Calculated properties

[our DFT code (PBEsol)] Ge: germanium with 2 O added and 1 Ge removed, in charge state −2, structure d24275: total energy change from the initial state = 0.01 eV
[DFT (r2SCAN)] NaCl-type SnAs(110) surface: surface energy σ = 0.51 J/m²
[HSE (33% exact exchange) defect energies in mass action] SnSe with Li impurities at 10^19.6 cm⁻³, grown at 450 °C under conditions corresponding to 1 on a scale from anion-poor (0) to anion-rich (1) (remark: in holes, at the solubility limit): log10 doping limit (cm⁻³) = 19.11
[PET-MAD] ScRhSi (space group Pnma), (101) surface: machine learning force field (MLFF) energy of nondissociative N2 adsorption at MLFF-relaxed geometries = -0.80 eV
[DFT (PBE)] AuCd-type MoPt(011) surface: surface energy σ = 2.38 J/m²
[hybrid DFT (HSE06)] Zn2P2S6 (space group C2/m): theoretical VBM–CBM gap = 3.12 eV; vs observed: band gap = 3.5 eV
[DD-r2SCANH] sinhalite (MgAlBO4): E_g^dir − E_g (DD-r2SCANH) = 0.07 eV
[DFT (r2SCAN)] NiGe2Te2Se2 (space group R-3m): net magnetic moment μ = 0.04 Bohr magnetons per atom
[our DFT code (PBE-D3)] Ge(OEt)4, 200 °C: reaction energy on oxide = -0.20 eV, log₁₀ of the oxide selectivity S_oxide = 2.54, log₁₀ of the exposure needed for conformal coating of the hole (Pa·s) = 5.19, log10 of the coated area fraction on the slower surface = -2.06
[r2SCAN+rVV10] Th3Co3Sb4 (space group I-43d): ρ_calc = 10.24 g/cm^3, E_hull (compound itself excluded from the hull) = 56 meV atom⁻¹, energy of cohesion = 5.25 eV per atom, electronic DOS g(E_F) = 0.88 per eV per atom
[VASP (PBEsol)] cubic AlN, doped with 10^16 cm⁻³ Mg, grown at 960 °C with anion share 1: acceptor ionization energy = 0.252 eV
[hybrid DFT (HSE06)] CsMoO3(OH) (space group P21/c): atomic volume = 19.5 Å3/atom
[DFT (r2SCAN)] LaIrInSnGe (space group P4/nmm): net magnetic moment μ = 0.00 Bohr magnetons per atom
[RPBE] ThNi2Si2(103) surface (space group I4/mmm): H adsorption energy (RPBE) = -0.30 eV, DFT-RPBE CO adsorption energy = -1.22 eV, H adsorption energy minus CO adsorption energy (RPBE) = 0.91 eV
[VASP (PBEsol)] GaAs with Zn impurities at 10^18.5 cm⁻³, grown at 850 °C under conditions corresponding to 0.8 on a scale from anion-poor (0) to anion-rich (1): log₁₀ of the free-hole density n_h in cm⁻³ = 18.50, log₁₀(compensating charge density/cm⁻³) = 15.74, log10 of the solubility limit in cm⁻³ = 20.82, chemical-potential supersaturation = -1.08 eV
[DFT (r2SCAN)] Na7O2Cl3 (space group I4/mmm): ρ_calc = 2.09 g/cm^3, E_hull (compound itself excluded from the hull) = 183 meV atom⁻¹, energy of cohesion = 2.97 eV per atom
[DFT (PBE)] Ba3Ga2Al6 (space group I4/mmm): enthalpy of formation = -0.33 eV per atom
[DFT (PBE)] CsTh2Pa2As5(0001) surface (space group R-3m): work function Φ = 1.08 eV
[DFT (PBE)] GdBC (space group P-6m2): theoretical VBM–CBM gap = 0.00 eV
[VASP (PBE)] 4 µm 4H-SiC drift layer doped at 2×10¹⁵ cm⁻³: breakdown voltage = 669 V, drift velocity of electrons at breakdown = 0.881 10⁷ cm/s, ionization threshold energy of holes = 3.27 eV
[DFT (r2SCAN)] Al2(SeO3)3 (space group P63/m): net magnetic moment μ = 0.00 Bohr magnetons per atom
[DFT (PBE)] C11b WSi2(103) surface: surface energy σ = 2.36 J/m²
[DFT (r2SCAN)] Ce2Ac2O7 (space group Fd-3m): theoretical VBM–CBM gap = 2.55 eV
[DFT (r2SCAN)] Rb4CuCl5 (space group C2/m): optical dielectric constant calculated with r2SCAN = 2.34
[VASP (PBE, initial state)] H–Si(NH)–O–Si(NH)–OCH3 dimers at −1% strain: N 1s core-level shift = -0.83 eV, ΔE_B(Si 2p) of the right atom = 0.90 eV
[DFT (r2SCAN)] Co3CuAl4 (space group Im-3m) (remark: the magnetic order is undecided): net magnetic moment μ = 0.25 Bohr magnetons per atom
[DFT (r2SCAN)] MgAu3 (space group I4/mmm), (112) surface: surface energy σ = 1.05 J/m²
[DFT (r2SCAN)] Cu2TiSn (space group P63/mmc): atomic volume = 15.6 Å3/atom
[VASP (PBEsol)] GaP with Zn impurities at 10^19 cm⁻³, grown at 1000 °C under conditions corresponding to 0.58 on a scale from anion-poor (0) to anion-rich (1): log₁₀ of the free-hole density n_h in cm⁻³ = 19.00, acceptor ionization energy = 0.0404 eV, chemical-potential supersaturation = -0.783 eV
[r2SCAN+rVV10] Ba2Bi2O5 (space group P21/c): enthalpy of formation = -2.16 eV per atom
[DFT (r2SCAN)] NaCu5S3 (space group P6322): ρ_calc = 5.01 g/cm^3, E_hull (compound itself excluded from the hull) = -15 meV atom⁻¹, energy of cohesion = 3.71 eV per atom, electronic DOS g(E_F) = 0.06 per eV per atom
[r2SCAN+rVV10] CuAcO2 (space group R-3m), (01-12) surface: surface energy σ = 0.71 J/m²